How well do first-principles methods describe Ti4MnBi2 (I4/mcm)?

Band gap: experiment: 0 eV (a metal, no gap) | calculated: r²SCAN 0.00 eV; rMS-RPBEl 0.00 eV; HSE06 0.00 eV; r2SCAN+rVV10 0.00 eV; PBEsol 0.00 eV
Lattice constant a: experiment: 10.495 Å (tetragonal V4SiSb2-type, 300 K, powder X-ray diffraction) | calculated: PBE 10.54 Å; PBEsol 10.39 Å
Lattice constant c: experiment: 4.978 Å (X-ray diffraction); 4.986 Å (tetragonal V4SiSb2-type, 300 K, powder X-ray diffraction) | calculated: PBEsol 4.94 Å; PBE 5.03 Å